Simulation summary

GGA-PBEsol run on V2CrRuN4 [P3m1, no. 156] finished: computed E_gap = 0.00 eV
r²SCAN run on Ba2CdGa7 [P-4m2, no. 115] finished: E_f = -0.48 eV per atom
GGA-PBEsol run on ordered Sn0.5Ge0.5S0.25Se0.25Te0.5 [R3m, no. 160] finished: V/N = 25.5 A^3/atom
HISS run on FeAl [Pm-3m, no. 221], +2% uniaxial strain along [110] (remark: doubtful: the cells may be in different spin or electronic states, so their differences needn't come from the stated change) finished: magnetization M = 0.98 μ_B/atom
GGA-PBEsol run on ordered Ba0.5Sr0.5Co2O4 [P-3, no. 147], -3% uniaxial strain along [0001] finished: largest local magnetic moment (spin contribution) = 2.042 μB, strain energy E_s = 4.069 meV/atom, uniaxial stress σ (positive in tension) = -2.992 GPa
r²SCAN run on SnGePb4 [Cm], -3% uniaxial strain along [010] finished: unit cell dimension a = 15.76 Å, b-axis lattice constant = 4.559 Å, c-axis lattice parameter = 6.852 Å, mass per unit volume = 7.642 g/cm³, mean nearest-neighbor separation = 2.778 Å, shortest Sn nearest-neighbour distance = 2.655 Å
GGA-PBEsol run on Co2PtPd [P4/mmm, no. 123] finished: c11 = 439.0 GPa, c12 = 102.2 GPa, c13 = 171.5 GPa, c33 = 320.4 GPa, c44 = 143.2 GPa, ν_VRH = 0.287
LDA+U run on KLaTi2O6 [Fm-3m] finished: transverse sound velocity v_t of the polycrystalline aggregate = 4.734 km s⁻¹, θ_D from elastic constants = 693.0 K
r²SCAN run on WMo4Si3 [I4/mcm, no. 140], +2.25% shear strain between [100] and [001] finished: N(E) within ~0.4 eV of E_F = 0.615 states/eV per atom, strain energy E_s = 2.499 meV/atom, shearing stress = 2.497 GPa
r²SCAN run on CaNi2Sb2 [I4/mmm, no. 139] finished: E_f = -0.53 eV per atom
vdW-DF-cx run on MgHg2SSe2 [P3m1, no. 156] finished: N(E) within ~0.2 eV of E_F = 0.338 states/eV per atom
WC run on PdTe5 [C2/m, no. 12], +1% biaxial strain in the (001) plane finished: N(E) within ~0.2 eV of E_F = 0.178 states/eV per atom
N12-SX run on C14H10 [P21], at 1 GPa finished: computed smallest valence-to-conduction band gap at the same k-point = 3.535 eV
r²SCAN run on CrPd8 [I4/mmm, no. 139], spins ferromagnetic finished: N(E) within ~0.4 eV of E_F = 1.261 states/eV per atom, degree of spin polarisation around E_F = 36.27 %, largest local magnetic moment (spin contribution) = 3.233 μB
DD-PBE0 run on PbHfO3 [P63/mmc] finished: computed E_gap = 4.24 eV [experiment: PbHfO3 (perovskite, Pbam): band gap 3.4 eV (optical measurement)]
r²SCAN run on HgAsP [P3m1, no. 156] (remark: doubtful: it relaxed to a cell whose proportions differ from the given one's by over 8%) finished: bulk modulus K = 25 GPa
PBEsol+DMFT run on WMoS2Se2 [R3m] finished: largest local d moment surviving at long times in the paramagnet = 0.040 μB, largest unscreened (instantaneous) d-shell local moment = 1.742 μB
r²SCAN-L run on C14H4S12 [P-1, no. 2], +2% uniaxial strain along [010] finished: computed E_gap = 1.25 eV
r²SCAN run on Sn5GePb4 [Cm] finished: N(E) within ~0.2 eV of E_F = 0.145 states/eV per atom
LAK run on RuIrCo [P3m1, no. 156], at 8 GPa (remark: doubtful) finished: V/N = 13.2 A^3/atom
PET-OMAD-S (machine-learned potential) run on NbPt5Cu2 [I4/mmm, no. 139] (remark: without LO-TO splitting) finished: maximum zone-center phonon frequency (no LO-TO splitting) = 215 cm-1
rVV10 run on C8H26Al2N4 [P-1], at 3 GPa finished: computed smallest valence-to-conduction band gap at the same k-point = 3.755 eV
PBEsol+DMFT run on IrCo3 [Imm2, no. 44], -1.6% biaxial strain in the (001) plane finished: largest local d moment surviving at long times in the paramagnet = 0.605 μB, largest unscreened (instantaneous) d-shell local moment = 1.577 μB, quasiparticle mass enhancement = 1.865
r²SCAN run on ordered Si0.5Sn0.5 [P63mc, no. 186], +2% biaxial strain in the (0001) plane finished: out-of-plane strain normal to (0001) = -0.622 %